Computed values

Compound; Space group; System; expt.; Functional; Remark; Volume [Å³ per atom]
stishovite (silica); -; -; volume 7.77 Å³/atom (diffraction); GGA-PBE; -; 8
trigonal YSc₂N₃; P-3m1, No. 164; -; -; r²SCAN; -; 13
Zn3S2Se; P3m1; at 4 GPa; -; Stillinger-Weber (force field); -; 20
tetragonal W₃Ni₂; I4/mmm, No. 139; -; -; EAM (force field); doubtful: it relaxed to a cell whose proportions differ from the given one's by over 8%; 14